Relaxed structures from a DFT study of Br on O's site in PbZrO3 (Pbam)

They can include metastable forms and reference structures, such as a clean host or a free molecule. Learned potentials proposed many of the starting structures, and made any amorphous part.

A periodic cell (BrO47Pb16Zr16, charge +1), relaxed in r2SCAN with forces of up to 0.23 eV/Å left:
80
Lattice="-5.9157 0 8.2202 5.9157 0 8.2202 0 11.8259 0" pbc="T T T"
O 0.359 2.71 1.86
O -0.349 9.104 1.856
Br 0.001 5.901 2.341
O -0.001 11.821 2.421
Pb 1.19 1.375 4.08
O -1.32 1.8 4.116
O 1.798 3.938 4.104
O -1.796 7.883 4.104
O 1.323 10.021 4.115
Pb -1.188 10.446 4.086
Pb -1.913 4.309 4.166
Pb 1.916 7.507 4.162
O -2.985 5.926 5.837
O 2.994 5.89 5.837
O 0.003 11.824 5.777
O 0.005 5.914 6.015
Zr 4.377 1.464 6.128
Zr 1.46 4.414 6.086
Zr -1.455 7.408 6.088
Zr -4.374 10.358 6.127
O -2.952 11.824 6.059
O 2.961 11.817 6.057
Zr -1.51 1.44 6.183
Zr -4.488 4.423 6.235
Zr 1.514 10.382 6.183
O 0.161 2.855 6.415
O -2.754 3.091 6.36
O 3.14 3.073 6.442
O -3.143 8.744 6.442
O 2.752 8.725 6.362
O -0.163 8.973 6.412
Pb -1.569 4.466 8.029
Pb 1.572 7.361 8.037
Pb -4.693 1.408 8.143
Pb 4.696 10.414 8.144
O -1.101 1.066 8.213
O 4.758 1.163 8.216
Pb 1.271 1.556 8.187
Pb 4.148 4.397 8.182
O 1.765 4.744 8.195
O -4.061 4.756 8.238
O -1.76 7.08 8.196
O 4.064 7.063 8.24
Pb -4.145 7.425 8.184
Pb -1.267 10.265 8.189
O -4.753 10.66 8.216
O 1.104 10.756 8.211
O -2.524 3.032 9.827
O 2.539 8.8 9.823
O 0.306 2.745 10.085
O 3.244 3.181 10.108
O -3.236 8.645 10.106
O -0.295 9.071 10.08
Zr -4.081 4.126 10.242
Zr 4.086 7.695 10.245
Zr -1.46 1.362 10.266
Zr 4.424 1.488 10.27
Zr 1.437 4.467 10.26
Zr -1.431 7.356 10.261
Zr -4.422 10.332 10.27
Zr 1.462 10.46 10.267
O 2.969 0.028 10.381
O -0.002 5.907 10.367
O -2.972 11.802 10.38
O -2.851 5.821 10.69
O 2.848 6.007 10.688
O 0 11.823 10.739
Pb 1.154 1.567 12.341
O -1.346 1.858 12.317
O 1.349 9.963 12.318
Pb -1.149 10.256 12.348
O 1.562 4.118 12.357
Pb -1.653 4.542 12.429
Pb 1.657 7.285 12.438
O -1.559 7.705 12.357
O 0.002 11.823 14.058
O 0.002 5.911 14.303
Zr -1.426 7.399 14.456
O 0.181 2.819 14.596
O -0.182 9.006 14.596

A periodic cell (BrO47Pb16Zr16, charge -1), relaxed in r2SCAN with forces of up to 0.23 eV/Å left:
80
Lattice="-5.9157 0 8.2202 5.9157 0 8.2202 0 11.8259 0" pbc="T T T"
O 0.329 2.732 1.878
O -0.409 9.166 1.851
Zr 1.483 10.311 2.063
Br 0.029 6.026 2.166
O -0.006 0.004 2.435
Pb -1.233 10.328 4.033
Pb 1.161 1.37 4.098
O -1.298 1.829 4.134
O 1.747 3.951 4.108
Pb -1.877 4.362 4.088
O -1.384 7.761 4.122
O 1.277 9.992 4.135
Pb 1.866 7.499 4.167
O 2.944 5.916 5.818
O -0.02 11.79 5.793
O -2.915 5.89 5.931
O -3.004 0.045 6.044
O 2.926 0.031 6.065
Zr 1.457 4.379 6.122
O 0.009 5.84 6.094
Zr -1.412 7.368 6.066
Zr -1.509 1.427 6.182
Zr 4.391 1.472 6.169
Zr -4.462 4.453 6.202
O -3.081 8.779 6.247
Zr -4.387 10.386 6.204
Zr 1.499 10.386 6.195
O 3.243 3.16 6.324
O 2.783 8.741 6.302
O 0.201 2.788 6.409
O -2.735 3.077 6.382
O -0.076 8.908 6.554
Pb -1.598 4.46 8.011
Pb 1.597 7.386 7.952
Pb -4.103 7.409 8.104
O -1.114 1.074 8.221
O 4.711 1.287 8.242
Pb -4.702 1.46 8.161
Pb 4.19 4.484 8.205
O 1.774 4.607 8.212
O -4.048 4.734 8.239
O 4.044 7 8.196
O -1.783 7.111 8.225
Pb 4.624 10.368 8.173
O 1.08 10.83 8.218
Pb 1.254 1.485 8.253
Pb -1.181 10.231 8.261
O -4.638 10.644 8.25
O 2.787 9.053 9.223
O -2.588 2.964 9.852
O -0.122 8.919 10.041
O 0.298 2.703 10.144
O -3.229 8.641 10.13
O 3.225 3.153 10.217
Zr -1.456 1.324 10.284
Zr 4.401 1.482 10.293
Zr -4.098 4.134 10.266
Zr 1.431 4.456 10.268
O -0.031 5.849 10.334
Zr -1.438 7.308 10.287
Zr 3.947 7.742 10.27
Zr 1.548 10.296 10.304
O 2.962 11.82 10.437
O -2.978 11.777 10.455
O 2.877 5.972 10.606
O -0.018 11.716 10.631
O -2.845 5.794 10.702
Pb 1.172 1.554 12.325
O -1.313 1.775 12.329
Pb 1.622 7.66 12.311
O 1.617 4.082 12.362
O -1.565 7.722 12.353
O 1.139 10.073 12.398
Pb -1.187 10.354 12.39
Pb -1.662 4.488 12.527
O -0.041 11.811 14.148
Zr -1.386 7.379 14.44
O -0.154 5.715 14.455
O 0.264 2.764 14.564
O -0.17 8.982 14.728

A periodic cell (BrO47Pb16Zr16, atomic moments summing to 0.6 μB), relaxed in r2SCAN with forces of up to 0.20 eV/Å left:
80
Lattice="-5.9157 0 8.2202 5.9157 0 8.2202 0 11.8259 0" pbc="T T T"
O 0.344 2.72 1.871
O -0.383 9.142 1.851
Br 0.016 5.989 2.228
O -0.005 11.823 2.436
Pb 1.183 1.393 4.091
O -1.309 1.813 4.124
O 1.768 3.949 4.104
Pb -1.876 4.323 4.118
O -1.489 7.803 4.125
O 1.288 10.001 4.131
Pb -1.174 10.409 4.053
Pb 1.88 7.495 4.155
O 2.949 5.912 5.827
O -0.032 11.781 5.767
O -2.971 5.927 5.862
O 2.936 0.019 6.048
O -2.987 0.03 6.059
Zr 1.457 4.391 6.11
O 0.001 5.857 6.075
Zr -1.422 7.377 6.083
Zr -1.51 1.435 6.183
Zr 4.394 1.467 6.153
Zr -4.472 4.438 6.22
Zr -4.374 10.372 6.17
Zr 1.508 10.39 6.193
O -3.111 8.748 6.321
O 0.2 2.794 6.392
O -2.726 3.097 6.371
O 3.224 3.134 6.355
O 2.777 8.743 6.351
O -0.1 8.925 6.532
Pb -1.579 4.458 8.031
Pb 1.579 7.399 7.99
Pb -4.124 7.407 8.139
O -1.105 1.079 8.216
O 4.743 1.22 8.227
Pb -4.684 1.436 8.17
Pb 1.266 1.532 8.229
Pb 4.175 4.465 8.206
O 1.766 4.636 8.205
O -4.04 4.748 8.236
O 4.051 7.021 8.233
O -1.783 7.075 8.22
Pb -1.224 10.243 8.226
Pb 4.645 10.344 8.184
O -4.684 10.646 8.229
O 1.075 10.841 8.209
O 2.737 9.027 9.438
O -2.566 2.994 9.836
O -0.161 8.962 10.022
O 0.301 2.708 10.128
O -3.218 8.646 10.13
O 3.235 3.158 10.178
Zr -1.471 1.342 10.278
Zr 4.41 1.487 10.276
Zr -4.093 4.139 10.257
Zr 1.434 4.452 10.264
Zr -1.43 7.327 10.282
Zr 3.98 7.704 10.294
Zr -4.429 10.309 10.272
Zr 1.481 10.402 10.274
O 2.947 0.028 10.408
O -0.012 5.872 10.362
O -2.99 11.795 10.422
O 2.876 5.954 10.62
O -2.848 5.807 10.701
O -0.034 11.75 10.667
Pb 1.173 1.58 12.324
O -1.321 1.806 12.32
O 1.277 9.999 12.333
O 1.603 4.085 12.36
Pb 1.629 7.465 12.391
O -1.548 7.702 12.363
Pb -1.163 10.315 12.399
Pb -1.65 4.5 12.508
O -0.035 11.779 14.07
O -0.122 5.758 14.424
Zr -1.409 7.375 14.466
O 0.256 2.756 14.568
O -0.158 8.97 14.656

A periodic cell (BrO47Pb16Zr16, charge +1), relaxed in r2SCAN with forces of up to 0.15 eV/Å left:
80
Lattice="-5.9157 0 8.2202 5.9157 0 8.2202 0 11.8259 0" pbc="T T T"
O -0.08 8.978 1.728
O 0.144 2.889 1.99
Zr 1.448 4.51 2.112
Zr -1.396 7.386 2.059
O 0.002 5.926 2.283
Zr 1.475 10.229 2.42
O -0.013 11.784 2.591
Pb -1.749 4.312 3.949
Pb 1.154 1.499 4.128
O -1.359 1.874 4.123
O 1.668 4.179 4.143
O -1.65 7.724 4.092
Pb 1.791 7.188 4.169
Pb -1.388 10.468 4.189
O 1.422 9.746 4.294
O -2.952 11.758 5.646
O -0.031 11.787 5.76
O -2.957 5.924 5.872
O 2.932 5.969 5.926
O 0.014 5.9 6.034
O 2.96 11.817 5.973
Zr -1.591 1.432 6.147
Zr -1.411 7.361 6.141
Zr 4.402 1.436 6.171
Zr 1.39 4.41 6.184
Zr 1.513 10.36 6.243
O 3.169 3.11 6.299
O 0.13 2.805 6.392
O -2.83 3.044 6.414
O -3.094 8.786 6.376
O -0.107 8.932 6.506
O 2.925 8.872 6.633
O -1.273 1.116 8.219
O 4.703 1.309 8.221
Pb 1.13 1.543 8.215
Pb -4.68 2.106 8.22
Pb -1.779 4.406 8.215
Pb 4.154 4.373 8.216
O 1.778 4.629 8.219
O -4.236 4.675 8.219
O 4.263 7.004 8.22
O -1.764 7.08 8.22
Pb 1.795 7.369 8.225
Pb -4.143 7.524 8.218
Pb -1.238 10.138 8.221
Pb 4.481 10.136 8.219
O 1.165 10.819 8.219
Br -4.307 11.11 8.218
O 2.929 8.877 9.805
O -0.1 8.923 9.926
O -2.822 3.051 10.028
O 0.139 2.797 10.05
O 3.177 3.117 10.141
O -3.088 8.791 10.06
Zr 1.512 10.359 10.195
Zr -1.59 1.433 10.29
Zr 4.401 1.435 10.268
Zr 1.391 4.412 10.253
Zr -1.412 7.361 10.3
O 0.005 5.891 10.404
O 2.922 5.979 10.509
O 2.953 11.823 10.469
O -2.965 5.933 10.571
O -0.033 11.783 10.679
O -2.957 11.765 10.792
O 1.417 9.743 12.142
Pb 1.154 1.496 12.3
O -1.358 1.871 12.316
O 1.669 4.178 12.295
Pb 1.791 7.187 12.28
O -1.647 7.726 12.348
Pb -1.394 10.472 12.254
Pb -1.75 4.311 12.484
O -0.012 11.784 13.849
Zr 1.474 10.229 14.016
O 0.008 5.931 14.158
Zr 1.448 4.508 14.325
Zr -1.395 7.385 14.381
O 0.138 2.894 14.455
O -0.081 8.979 14.711

A periodic cell (BrO47Pb16Zr16, charge -1), relaxed in r2SCAN with forces of up to 0.12 eV/Å left:
80
Lattice="-5.9157 0 8.2202 5.9157 0 8.2202 0 11.8259 0" pbc="T T T"
O -0.117 8.991 1.766
O 0.089 3.006 1.899
Zr -1.388 7.371 2.043
Zr 1.468 4.507 2.087
O 0.202 0.219 2.328
O 0.08 5.979 2.283
Zr 1.323 10.312 2.466
Pb -1.741 4.362 3.951
Pb -1.787 10.322 4.017
Pb 1.183 1.554 4.126
O -1.228 1.866 4.123
O 1.635 4.109 4.141
Pb 1.815 7.277 4.131
O -1.575 7.682 4.102
O 1.727 9.891 4.33
O -2.875 11.779 5.75
O 2.979 5.925 5.842
O -2.864 5.834 5.873
O 0.212 0.197 6.043
Zr -1.547 1.415 6.14
O 0.063 5.957 6.087
Zr 4.434 1.443 6.179
Zr 1.414 4.433 6.2
Zr -1.41 7.361 6.155
O -3.193 8.663 6.219
O 3.095 11.724 6.194
O 3.137 3.062 6.318
Zr 1.454 10.378 6.289
O -2.822 3.013 6.433
O 0.073 2.941 6.467
O -0.12 8.968 6.517
O 2.891 8.834 6.691
Pb -1.74 4.319 8.148
Pb 4.413 10.197 8.093
Br -4.291 10.884 8.141
O -1.275 1.151 8.241
O 4.745 1.326 8.218
Pb 1.137 1.438 8.178
O -4.202 4.693 8.224
O 1.795 4.664 8.237
O 4.29 6.967 8.226
O -1.816 7.128 8.225
Pb -4.18 7.608 8.228
Pb -4.675 1.941 8.292
Pb 4.156 4.343 8.276
Pb 1.714 7.441 8.282
Pb -1.18 10.201 8.301
O 1.244 10.729 8.324
O -0.077 8.843 9.79
O 2.866 8.766 9.929
O -2.842 3.025 10.041
O 0.121 2.838 10.098
O -3.156 8.766 10.138
O 3.156 3.093 10.159
Zr -1.588 1.395 10.3
Zr 4.418 1.435 10.269
Zr 1.381 4.416 10.261
Zr -1.445 7.385 10.295
O 0.022 5.934 10.429
Zr 1.502 10.294 10.397
O 3.031 11.803 10.375
O 3.008 5.89 10.537
O 0.03 0.004 10.632
O -2.922 5.902 10.668
O -2.939 11.752 10.678
O 0.694 9.56 12.15
Pb 1.112 1.549 12.272
O -1.346 1.856 12.332
O 1.666 4.188 12.315
Pb 1.8 7.182 12.338
Pb -1.774 4.362 12.447
O -1.676 7.765 12.36
Pb -1.543 10.388 12.369
Zr 1.514 10.248 13.838
O 0.07 0.01 13.856
O 0.076 5.976 14.148
Zr 1.461 4.482 14.364
Zr -1.391 7.383 14.413
O 0.163 2.89 14.507
O -0.164 9.001 14.698

A periodic cell (BrO47Pb16Zr16, atomic moments summing to 0.6 μB), relaxed in r2SCAN with forces of up to 0.13 eV/Å left:
80
Lattice="-5.9157 0 8.2202 5.9157 0 8.2202 0 11.8259 0" pbc="T T T"
O -0.113 8.986 1.835
O 0.151 2.907 1.966
Zr -1.387 7.365 2.05
Zr 1.461 4.502 2.1
O 0.033 5.93 2.295
O 0.059 0.05 2.501
Zr 1.418 10.269 2.461
Pb -1.749 4.343 3.961
Pb 1.152 1.522 4.09
O -1.299 1.87 4.125
O 1.669 4.143 4.147
O -1.602 7.71 4.11
Pb -1.584 10.247 4.109
Pb 1.798 7.228 4.164
O 1.725 9.81 4.325
O -2.912 11.785 5.73
O -2.898 5.868 5.848
O 0.14 0.129 5.944
O 2.98 5.946 5.87
Zr -1.561 1.426 6.136
O 0.07 5.947 6.054
Zr 4.429 1.44 6.181
Zr 1.419 4.419 6.196
Zr -1.405 7.338 6.161
O 3.074 11.736 6.158
O 3.149 3.077 6.341
O -3.151 8.71 6.298
Zr 1.472 10.383 6.261
O -2.828 3.033 6.431
O 0.086 2.91 6.46
O -0.138 8.973 6.474
O 2.899 8.842 6.696
Pb 4.435 10.178 8.116
O -1.289 1.14 8.231
O 4.741 1.3 8.232
Pb 1.115 1.485 8.184
Pb -4.646 2.016 8.237
Pb -1.743 4.331 8.192
Pb 4.159 4.341 8.243
O -4.222 4.683 8.227
O 1.803 4.681 8.232
O 4.281 7.001 8.234
O -1.799 7.091 8.219
Pb -4.153 7.564 8.222
Pb -1.239 10.174 8.249
Br -4.375 10.97 8.177
Pb 1.754 7.417 8.267
O 1.193 10.74 8.283
O -0.118 8.887 9.819
O 2.865 8.799 9.944
O -2.811 3.063 10.033
O 0.127 2.834 10.058
O 3.17 3.099 10.143
O -3.121 8.782 10.065
Zr -1.594 1.407 10.298
Zr 4.409 1.418 10.271
Zr 1.393 4.414 10.255
Zr -1.432 7.378 10.295
Zr 1.493 10.335 10.277
O 0.026 5.928 10.428
O 2.971 11.803 10.451
O -0.008 0.01 10.63
O -2.943 5.92 10.636
O 2.973 5.922 10.557
O -2.982 11.793 10.704
O 0.901 9.671 12.132
Pb 1.118 1.538 12.271
O -1.356 1.875 12.33
O 1.654 4.172 12.309
Pb 1.781 7.178 12.298
Pb -1.763 4.349 12.44
O -1.647 7.771 12.352
Pb -1.437 10.402 12.35
O 0.05 0.011 13.851
Zr 1.541 10.255 13.906
O 0.069 5.987 14.162
Zr 1.456 4.501 14.351
Zr -1.389 7.395 14.401
O 0.145 2.908 14.511
O -0.143 9.029 14.676

A periodic cell (BrO47Pb16Zr16, charge +3), relaxed in r2SCAN:
80
Lattice="-5.9157 0 8.2202 5.9157 0 8.2202 0 11.8259 0" pbc="T T T"
O -0.051 8.972 1.679
O 0.226 2.796 1.893
Zr -1.403 7.412 2.049
Zr 1.448 4.577 2.15
O -0.086 5.849 2.319
Zr 1.476 10.26 2.372
O -0.021 11.778 2.603
Pb -1.729 4.391 3.89
Pb 1.2 1.448 4.094
O -1.345 1.924 4.126
O 1.653 4.134 4.129
O -1.715 7.711 4.102
Pb 1.771 7.252 4.249
O 1.514 9.77 4.248
Pb -1.406 10.425 4.198
O -2.902 11.728 5.616
O 0.007 11.815 5.759
O 2.915 5.985 5.931
O -2.914 5.844 5.976
O 0.048 5.94 6.005
O 2.973 11.813 6.004
Zr -1.557 1.389 6.148
Zr 4.388 1.421 6.162
Zr 1.38 4.407 6.187
Zr -1.402 7.36 6.162
Zr 1.504 10.355 6.237
O 3.184 3.131 6.285
O -0.115 8.956 6.416
O 0.023 2.889 6.469
O -3.095 8.826 6.496
O 2.93 8.863 6.615
O -3.005 2.83 6.706
O -1.199 1.027 8.223
O 4.807 1.355 8.223
Pb 1.124 1.513 8.218
Pb -4.732 2.337 8.222
Pb -1.716 4.314 8.197
Pb 4.135 4.413 8.225
O -4.446 4.595 8.222
O 1.755 4.657 8.223
O 4.252 7 8.225
O -1.686 7.127 8.223
Pb 1.776 7.353 8.23
Pb -4.121 7.529 8.233
Pb -1.276 10.102 8.229
Pb 4.438 10.151 8.225
O 1.197 10.768 8.223
Br -4.236 11.545 8.222
O -2.996 2.846 9.749
O 2.934 8.863 9.838
O -3.081 8.851 9.936
O 0.053 2.859 9.991
O -0.099 8.938 10.01
O 3.189 3.135 10.155
Zr 1.502 10.355 10.21
Zr -1.557 1.396 10.288
Zr 4.383 1.423 10.287
Zr 1.379 4.407 10.259
Zr -1.4 7.359 10.289
O 0.031 5.924 10.443
O 2.964 11.819 10.434
O -2.953 5.894 10.476
O 2.904 5.989 10.511
O -0.006 11.801 10.684
O -2.916 11.75 10.841
Pb 1.771 7.261 12.202
O 1.499 9.765 12.197
Pb 1.185 1.457 12.333
O -1.334 1.927 12.32
O 1.65 4.125 12.316
O -1.706 7.72 12.345
Pb -1.419 10.438 12.262
Pb -1.734 4.385 12.56
O -0.02 11.778 13.847
O -0.069 5.869 14.123
Zr 1.476 10.257 14.075
Zr 1.443 4.577 14.292
Zr -1.403 7.417 14.398
O 0.22 2.804 14.554
O -0.057 8.981 14.776

A periodic cell (BrO47Pb16Zr16, charge +2, atomic moments summing to 0.9 μB), relaxed in r2SCAN with forces of up to 0.25 eV/Å left:
80
Lattice="-5.9157 0 8.2202 5.9157 0 8.2202 0 11.8259 0" pbc="T T T"
O -0.056 8.971 1.69
O 0.17 2.857 1.938
Zr 1.454 4.547 2.133
Zr -1.398 7.4 2.05
O -0.048 5.88 2.304
Zr 1.478 10.244 2.39
O -0.014 11.781 2.588
Pb -1.732 4.345 3.896
Pb 1.169 1.476 4.123
O -1.345 1.894 4.125
O 1.657 4.156 4.134
O -1.683 7.719 4.094
Pb 1.791 7.218 4.202
Pb -1.399 10.456 4.178
O 1.47 9.751 4.264
O -2.927 11.742 5.625
O -0.018 11.788 5.755
O -2.957 5.911 5.907
O 2.919 5.976 5.926
O 0.017 5.905 6.021
O 2.962 11.812 5.965
Zr -1.575 1.412 6.149
Zr -1.403 7.363 6.149
Zr 4.392 1.421 6.167
Zr 1.381 4.407 6.184
Zr 1.507 10.354 6.235
O 3.181 3.122 6.284
O 0.099 2.82 6.413
O -3.084 8.815 6.45
O -0.096 8.927 6.477
O -2.917 2.945 6.551
O 2.935 8.869 6.623
O -1.235 1.074 8.22
O 4.709 1.321 8.22
Pb 1.133 1.53 8.215
Pb -4.717 2.253 8.22
Pb -1.761 4.381 8.217
Pb 4.142 4.383 8.218
O 1.766 4.631 8.219
O -4.31 4.654 8.219
O 4.264 7.002 8.22
O -1.732 7.077 8.219
Pb 1.79 7.364 8.223
Pb -4.132 7.523 8.222
Pb -1.253 10.13 8.221
Pb 4.464 10.145 8.22
O 1.189 10.799 8.219
Br -4.276 11.33 8.218
O 2.937 8.871 9.813
O -2.914 2.949 9.891
O 0.106 2.813 10.027
O -3.081 8.818 9.989
O -0.089 8.92 9.955
O 3.186 3.126 10.155
Zr 1.506 10.354 10.203
Zr -1.574 1.413 10.288
Zr 4.391 1.42 10.272
Zr 1.382 4.404 10.254
Zr -1.402 7.363 10.291
O 0.012 5.899 10.419
O -2.962 5.918 10.53
O 2.914 5.981 10.512
O 2.959 11.815 10.473
O -0.02 11.785 10.685
O -2.931 11.748 10.815
Pb 1.791 7.217 12.242
O 1.467 9.749 12.173
Pb 1.168 1.475 12.312
O -1.342 1.893 12.314
O 1.658 4.154 12.304
O -1.679 7.718 12.345
Pb -1.403 10.458 12.262
Pb -1.733 4.346 12.539
O -0.015 11.778 13.851
Zr 1.478 10.241 14.048
O -0.047 5.879 14.134
Zr 1.454 4.545 14.305
Zr -1.398 7.399 14.39
O 0.169 2.857 14.504
O -0.056 8.969 14.75

A periodic cell (BrO47Pb16Zr16, charge -3), relaxed in r2SCAN with forces of up to 0.46 eV/Å left:
80
Lattice="-5.9157 0 8.2202 5.9157 0 8.2202 0 11.8259 0" pbc="T T T"
O 0.072 2.987 2.003
Zr 1.415 4.564 2.094
O 0.017 6.021 2.117
Zr 1.459 10.321 2.231
O -0.218 9.07 2.367
O 0.099 0.113 2.477
Pb -1.772 4.381 3.924
Pb 1.213 1.488 4.074
O -1.33 1.897 4.125
O 1.659 4.182 4.094
O -1.78 7.646 4.098
O 1.716 9.944 4.178
Pb -1.394 10.223 4.235
Pb 1.713 7.463 4.356
O -2.912 0 5.574
O 0.084 0.028 5.829
O 3.004 5.847 5.85
O -2.794 5.744 6.037
O 0.115 6.029 5.999
O 3 11.809 6
Zr -1.569 1.405 6.113
Zr 1.401 4.446 6.142
Zr -1.495 7.316 6.132
O -0.192 9.033 6.083
Zr 4.389 1.427 6.158
O 3.097 3.08 6.244
Zr 1.559 10.395 6.181
Zr 4.447 7.428 6.278
O 2.626 8.567 6.343
O 0.105 2.897 6.391
O -3.131 8.77 6.416
O -2.903 2.935 6.466
O -1.138 1.266 8.219
O 4.565 1.475 8.222
Pb 1.102 1.622 8.221
Pb -4.833 2.087 8.212
Pb -1.844 4.215 8.213
Pb 4.1 4.344 8.22
O -4.323 4.503 8.219
O 1.704 4.626 8.221
O 3.896 6.724 8.22
Pb 1.617 7.325 8.224
O -1.288 7.428 8.219
Pb -4.365 7.632 8.222
Pb 5.157 9.818 8.224
Pb -1.088 9.853 8.222
O 1.281 10.441 8.22
Br -3.57 11.421 8.225
O -2.897 2.941 9.973
O -3.118 8.779 10.017
O 0.107 2.894 10.05
O 2.634 8.573 10.106
O 3.103 3.083 10.199
Zr 4.451 7.423 10.165
Zr -1.57 1.407 10.327
Zr 4.389 1.426 10.281
Zr 1.398 4.447 10.298
Zr -1.497 7.317 10.309
O -0.188 9.032 10.349
Zr 1.558 10.394 10.259
O -2.805 5.754 10.408
O 0.107 6.023 10.445
O 2.994 11.813 10.449
O 0.086 0.035 10.603
O 2.995 5.851 10.587
O -2.917 0.01 10.872
Pb 1.716 7.466 12.084
Pb -1.394 10.217 12.205
O -1.327 1.896 12.317
O 1.658 4.183 12.346
O -1.778 7.654 12.343
O 1.687 9.954 12.265
Pb 1.221 1.476 12.357
Pb -1.767 4.38 12.514
O 0.108 0.128 13.978
O -0.239 9.088 14.084
Zr 1.455 10.322 14.219
Zr 1.411 4.572 14.344
O 0.028 6.04 14.324
O 0.053 3.011 14.444

A periodic cell (BrO47Pb16Zr16, charge -2, atomic moments summing to 0.6 μB), relaxed in r2SCAN with forces of up to 0.18 eV/Å left:
80
Lattice="-5.9157 0 8.2202 5.9157 0 8.2202 0 11.8259 0" pbc="T T T"
O 0.069 3.037 1.846
O -0.117 9.014 1.833
Zr -1.373 7.39 2.041
Zr 1.474 4.511 2.072
O 0.251 0.242 2.333
O 0.132 6.019 2.285
Zr 1.362 10.323 2.455
Pb -1.755 4.399 3.97
Pb -1.758 10.332 4.026
Pb 1.219 1.551 4.145
O -1.244 1.839 4.115
O 1.656 4.105 4.138
Pb 1.809 7.277 4.123
O -1.539 7.667 4.108
O 1.75 9.93 4.334
O 3.021 5.899 5.84
O -2.776 11.737 5.845
O -2.789 5.78 5.913
O 0.27 0.242 6.052
O 0.115 6.011 6.083
Zr -1.519 1.438 6.159
Zr 1.427 4.446 6.213
Zr -1.413 7.372 6.154
O -3.208 8.622 6.199
O 3.145 11.682 6.246
Zr 1.443 10.37 6.309
O 3.083 3.04 6.4
O -2.871 2.981 6.454
O 0.046 2.986 6.458
O -0.154 9.011 6.518
O 2.842 8.806 6.68
Pb -1.744 4.346 8.138
Pb 4.354 10.284 8.078
Br -4.377 10.833 8.103
O -1.258 1.149 8.239
O 4.775 1.261 8.207
Pb 1.152 1.432 8.186
O -4.196 4.765 8.219
O 4.316 7.004 8.223
O -1.823 7.118 8.235
Pb -4.175 7.587 8.204
Pb -4.65 1.918 8.277
Pb 4.142 4.362 8.294
O 1.761 4.715 8.251
Pb 1.691 7.44 8.308
Pb -1.219 10.27 8.324
O 1.247 10.74 8.338
O -0.113 8.882 9.786
O -2.892 3.004 9.976
O 2.832 8.721 9.977
O 0.036 2.905 10.062
O 3.11 3.038 10.126
O -3.164 8.742 10.137
Zr 4.457 1.44 10.241
Zr -1.575 1.421 10.327
Zr 1.376 4.381 10.279
Zr -1.433 7.394 10.292
O 3.132 11.748 10.269
O 0.072 5.981 10.444
Zr 1.511 10.295 10.441
O 3.084 5.837 10.504
O 0.028 0.035 10.601
O -2.897 11.705 10.599
O -2.878 5.866 10.679
O 0.699 9.431 12.138
Pb 1.379 1.197 12.242
O -1.607 1.866 12.34
O 1.7 4.275 12.322
Pb 1.787 7.166 12.319
Pb -1.774 4.364 12.435
O -1.7 7.777 12.355
Pb -1.544 10.342 12.409
O 0.082 0.076 13.842
Zr 1.526 10.257 13.776
O 0.141 6.056 14.153
Zr -1.462 1.475 14.37
Zr 1.451 4.477 14.358
Zr -1.389 7.406 14.42
O 0.07 2.991 14.591
O -0.251 9.083 14.611

A periodic cell (BrO47Pb16Zr16, charge -5), relaxed in r2SCAN with forces of up to 0.22 eV/Å left:
80
Lattice="-5.9157 0 8.2202 5.9157 0 8.2202 0 11.8259 0" pbc="T T T"
O 0.197 2.833 1.883
Zr -1.386 7.441 1.964
Zr -1.457 1.386 2.058
Zr 1.452 4.492 2.13
O -0.11 5.781 2.171
O 0.079 8.814 2.324
Zr 1.573 10.259 2.43
O -0.067 11.726 2.621
Pb -1.725 4.365 3.865
O -1.445 1.849 4.109
O 1.691 4.137 4.118
O -1.619 7.569 4.136
Pb -1.217 10.363 4.235
Pb 1.278 1.431 4.328
Pb 1.752 7.251 4.274
O 1.629 10.163 4.371
O -0.082 11.808 5.74
O 3.012 5.825 5.787
O -2.921 11.808 5.948
O 0.098 5.955 6.015
O 2.566 0.475 6.142
Zr -1.552 1.477 6.143
O -3.006 5.993 6.092
Zr -1.398 7.35 6.135
O 2.518 8.362 6.069
Zr 4.43 1.387 6.193
O 0.231 2.79 6.245
Zr 1.471 4.442 6.202
O 3.266 3.169 6.275
Zr 4.47 7.416 6.265
O -3.017 8.845 6.417
Zr 1.575 10.376 6.435
O -2.817 3.089 6.45
O -0.162 9.032 6.478
Pb 3.929 9.9 8.101
O -1.265 1.337 8.213
O 4.715 1.339 8.223
Pb 1.252 1.582 8.236
Pb -4.571 1.929 8.222
O 1.754 4.495 8.228
O -4.269 4.567 8.218
O 4.171 6.737 8.223
O -1.707 7.153 8.216
Pb -4.016 7.455 8.178
Pb 1.554 7.684 8.227
Pb -1.432 10.28 8.241
Br -4.984 10.753 8.189
O 0.766 11.125 8.195
Pb -1.815 4.353 8.293
Pb 4.283 4.351 8.251
O -0.077 8.97 9.861
O -2.818 3.06 9.976
O -3.019 8.838 9.987
Zr 1.602 10.374 9.962
O 0.154 2.873 10.228
O 3.254 3.168 10.198
O 2.724 0.344 10.347
Zr -1.544 1.393 10.322
Zr 1.439 4.463 10.264
O -2.938 5.923 10.32
Zr -1.393 7.399 10.31
O 2.708 8.488 10.275
O -3.023 0.016 10.399
O 0.072 5.968 10.458
O 0.004 0.061 10.593
O 2.999 5.864 10.641
O 1.792 10.175 12.024
Pb 1.27 1.364 12.08
Pb 1.82 7.354 12.119
O -1.528 1.794 12.347
O 1.698 4.181 12.333
O -1.683 7.619 12.306
Pb -1.688 4.318 12.572
Pb -1.519 10.204 12.817
O 0.025 11.796 13.826
Zr 1.585 10.272 13.933
O 0.095 8.807 14.005
Zr 1.432 4.502 14.315
O -0.098 5.834 14.262
O 0.147 2.866 14.53
